Simulation summary

When Ti (P63/mmc) is measured, the work function is 4.2 eV (photoelectric emission). According to PBEsol, a (11-20) slab of ω-titanium (4.5 Å thick) has a work function Φ of 4.0 eV.
According to r2SCAN, the (100) surface of marcasite-type RuAs2 (space group Pnnm) (8.2 Å film) has a work function Φ of 4.9 eV.
According to r2SCAN, a (11-20) slab of MoTaCN (space group P-6m2, no. 187) (10.8 Å thick) has a work function Φ of 3.3 eV.
At the PBE level, a (100) slab of Zn2Mg3O5 (space group C2/m, no. 12) (8.6 Å thick) shows a work function Φ of 5.2 eV.
According to LDA, a (001) slab of Al2Cu3 (space group C2/m, no. 12) (15.5 Å thick) has a work function Φ of 4.6 eV.
According to PBE, I_S (next to 1 Pt and 2 Zr) in a sheet of PtZrS2Se2 (12.5% I substitution) (remark: doubtful) has a work function Φ of 5.3 eV.
According to PBE+D3, As_Se in a sheet of Ge2S3Se (on 1 of 6 sublattice sites) (remark: doubtful) has a work function Φ of 5.6 eV.
At the PBE level, a (100)-cut slab of titanium monosilicide (about 10 Å thick, with copper in place of the outermost silicon) shows a work function Φ of 3.1 eV.
At the PBE+D3(BJ) level, a sheet of In2GaS4 (space group P3m1) (1 layer) (remark: doubtful) shows a work function Φ of 4.1 eV.
At the PBE level, a sheet of Sn4TeS5Se2 (remark: doubtful) shows a work function Φ of 5.1 eV.
According to rev-vdW-DF2, a two-dimensional crystal of HfSeTe (space group P3m1, no. 156) (3-layer) (remark: doubtful) has a work function Φ of 5.0 eV.
Experiment gives HfN (Fm-3m) a work function of 3.7 eV. At the WC level, a (001) slab of rocksalt hafnium nitride (8.9 Å thick) shows a work function Φ of 1.8 eV.
According to LDA, a sheet of MnBiInTe4 (space group R3m) (1 layer) (remark: doubtful) has a work function Φ of 5.2 eV.
According to optB88-vdW, a (100) slab of Si5C2Ge3 (space group I-4m2, no. 119) (3.6 Å thick) has a work function Φ of 4.5 eV.
Experimentally, NiSi2 (Fm-3m) has a work function of 5.03 eV. At the PBEsol level, a (311) slab of nickel disilicide (space group Fm-3m, no. 225) (8.1 Å thick) shows a work function Φ of 5.0 eV.
At the PBEsol level, a (100) slab of NiPtGeSi (space group P21, no. 4) (9.7 Å thick) shows a work function Φ of 4.7 eV.
Experiment gives NbN (phase not stated) a work function of 3.92 eV. At the RPBE level, a (11-20) slab of WC-type niobium nitride (space group P-6m2, no. 187) (7.4 Å thick) shows a work function Φ of 3.9 eV.
According to PBEsol, the (010) surface of In5Sn (space group C2/m) (6.8 Å film) has a work function Φ of 4.1 eV.
According to PBEsol, a (100)-cut slab of NiTh (thickness ≈ 14 Å) has a work function Φ of 2.8 eV.
At the PBE+D3(BJ) level, a two-dimensional crystal of Hf2P3I3 (space group Pm, no. 6) (1-layer slab) (remark: doubtful) shows a work function Φ of 4.2 eV.
At the r2SCAN+rVV10 level, a two-dimensional crystal of 3R-niobium disulfide (3-layer) shows a work function Φ of 6.3 eV.
At the PBE level, a (100) slab of PdCo2Fe3 (space group Cmmm, no. 65) (4.0 Å thick) shows a work function Φ of 4.6 eV.
At the revPBE level, the (001) surface of HfNi4As2 (space group P42/mnm) (9.4 Å film) shows a work function Φ of 4.2 eV.
At the PBE+rVV10L level, a (11-20) slab of BiBaLi (space group P-6m2, no. 187) (4.9 Å thick) (remark: doubtful) shows a work function Φ of 2.1 eV.
At the PBEsol level, a (100) slab of Al2Ni (space group C2/m, no. 12) (12.6 Å thick) shows a work function Φ of 4.5 eV.
In the lab, LaCoSi (P4/nmm) shows a work function of 2.7 eV. According to vdW-DF-C09, the (100) surface of LaCoSi (space group P4/nmm) (8.1 Å film) has a work function Φ of 2.8 eV.
At the PBEsol level, the (11-20) surface of CrNi3 (space group P-6m2) (6.2 Å film) (remark: doubtful) shows a work function Φ of 4.5 eV.
According to LDA, the (110) surface of FeCoPtNi (space group P4mm) (7.3 Å film) has a work function Φ of 5.3 eV.
According to WC, a (110) slab of B2 AlSc (space group Pm-3m, no. 221) (7.1 Å thick) has a work function Φ of 4.0 eV.
According to PBEsol, a (11-20) slab of RuZrN2 (space group R-3m, no. 166) (9.9 Å thick) has a work function Φ of 4.1 eV.
According to PBE, the (11-20) surface of LaY (space group R3m) (7.4 Å film) has a work function Φ of 2.8 eV.
At the revPBE level, a (11-20) slab of WHfN2 (space group P-6m2, no. 187) (4.4 Å thick) shows a work function Φ of 3.5 eV.